Simulation summary

According to r2SCAN, Cu2MnV3O8 (space group P31c) has a largest single-site spin moment (m_max) of 4.430 μB.
According to PET-MAD-S 1.6 (machine-learned potential), InGaSe3 (space group P63/mmc) has a minimum optical phonon frequency ω_min at the Γ point (imaginary modes negative) of -132.2 cm^-1.
According to PBE, CsNaF2 (space group R-3m) ((0001) plane strained biaxially by +1%) has a perpendicular strain ε⊥ along the (0001) normal of -0.686 %.
According to PBE, ZrTi5N6 (space group C2/m) ((001) plane strained biaxially by +1%) has a volume of 10.2 Å^3/atom.
According to PBEsol, HfCo3 (space group R-3m) has a DOS near EF (about ±0.4 eV) of 1.347 states/eV per atom, a spin polarisation near the Fermi level of -57.94 % and a largest single-site spin moment (m_max) of 1.072 μB.
At the SevenNet-l3i5 (machine-learned potential) level, Ga4Sb3Bi (space group P-4m2) shows a formation energy per atom of -0.09 eV/atom.
At the HSE06@PBE level, SnSi4Ge5 (space group Imm2) ((001) plane strained biaxially by +2%) shows a calculated direct band gap of 0.846 eV.
According to GW (G0W0@PBE), Al2O3 (space group R3m) (+1.6% uniaxial strain along [0001]) has a calculated direct band gap of 6.311 eV. Measurements on unstrained Al2O3 (sapphire, R-3c) find a band gap of 9.0 eV.
According to PBE, Ta3V8W (space group R3m) ((0001) plane strained biaxially by +1.2%) has a volume of 15.1 Å^3/atom.
According to PET-OMAD-S (machine-learned potential), GaVC2 (space group Cm) ((001) plane strained biaxially by +3%) has an energy difference ΔE with respect to the unstrained lattice of 16.25 meV/atom and a mean in-plane stress (negative in compression) of 7.131 GPa.
According to LDA, calcium zirconium trioxide (space group P4mm) (remark: doubtful: it includes the strain energy of another functional's geometry) has a formation energy per atom of -3.72 eV/atom. In the lab, CaZrO3 (Pnma) shows a formation enthalpy of -1766.9 kJ/mol (298 K).
According to PET-MAD-S 1.6+D3(BJ) (machine-learned potential), In10P8SbAs (space group Pm) (remark: without LO-TO splitting) has a maximum zone-center phonon frequency (no LO-TO splitting) of 337 cm^-1.
According to PBE, ScGaN2 (space group P3m1) ((11-20) biaxial strain, ε∥ = +2%, ε⊥ = 0) has a static εr of 14.0.
At the PBEsol level, carborundum (space group P3m1) ((10-10) plane strained biaxially by -2.4%) shows a lattice parameter c of 12.29 Å, a density of 3.352 g cm⁻³, an average distance from each atom to its closest neighbor of 1.855 Å, a shortest C–neighbor distance in the first coordination shell of 1.853 Å, a distance from C to its farthest first-shell neighbor of 1.877 Å and a perpendicular strain ε⊥ along the (10-10) normal of 0.905 %. In the lab, unstrained SiC (phase not stated) shows a density of 3.17 g/cm³ (298 K, synthetic).
According to PBEsol, Na2PtH4 (space group I4/mmm) ((100) plane strained biaxially by +3%) has a lattice parameter c of 6.846 Å, a density of 4.342 g cm⁻³, an average distance from each atom to its closest neighbor of 1.897 Å, a shortest Pt–neighbor distance in the first coordination shell of 1.651 Å, a distance from Pt to its farthest first-shell neighbor of 1.651 Å and a perpendicular strain ε⊥ along the (100) normal of -1.265 %. In the lab, unstrained Na2PtH4 (I4/mmm) shows a = 5.274, c = 6.788 Å (powder diffraction).
At the PET-MAD-S 1.6 (machine-learned potential) level, delafossite copper aluminum dioxide (space group R-3m) shows a volume of 9.9 Å^3/atom. As measured, it has a volume of 10.04 Å³/atom (diffraction).
At the PET-OMAD-S (machine-learned potential) level, CdGa2SnSb4 (space group Cm) shows a VRH shear modulus G of 20.66 GPa, a polycrystalline Young's modulus (Hill) of 53.29 GPa, a Poisson's ratio (Voigt–Reuss–Hill average) of 0.289, a longitudinal wave velocity of the polycrystalline aggregate of 3.501 km s⁻¹, a polycrystalline shear wave velocity of 1.906 km s⁻¹ and a Debye temperature (elastic) of 200.8 K.
According to PBEsol, TiMo (space group R-3m) (at p = 1.5 GPa) has a volume of 15.6 Å^3/atom.
According to r2SCAN, HfZrN2O (space group Cm) (+4.5% biaxial strain in the (010) plane) has a distance from Hf to its farthest first-shell neighbor of 2.394 Å and a perpendicular strain ε⊥ along the (010) normal of -2.441 %.
According to PET-MAD-S 1.6 (machine-learned potential), a two-dimensional crystal of PtSSe has an average in-plane Young's modulus Y2D of 64.81 N/m.
At the MACE-MPA-0 (machine-learned potential) level, NbWAl (space group P-6m2) (remark: doubtful: the cell is unstable against strain in DFT) shows an elastic stiffness c11 of 280.0 GPa, an elastic stiffness c12 of 168.2 GPa, an elastic stiffness c13 of 105.1 GPa, an elastic stiffness c33 of 355.1 GPa and an elastic stiffness c44 of -25.81 GPa.
At the PBE level, zinc-blende GaSb (space group F-43m) shows a volume of 30.0 Å^3/atom.
According to rev-vdW-DF2, AgScF4 (space group R-3m) has an electron effective mass of 0.63 m0.
At the LDA level, SnPb2SiGe4 (space group Amm2) ((010) plane strained biaxially by -1.5%) shows an energy difference ΔE with respect to the unstrained lattice of 4.483 meV/atom and a mean in-plane stress (negative in compression) of -1.826 GPa.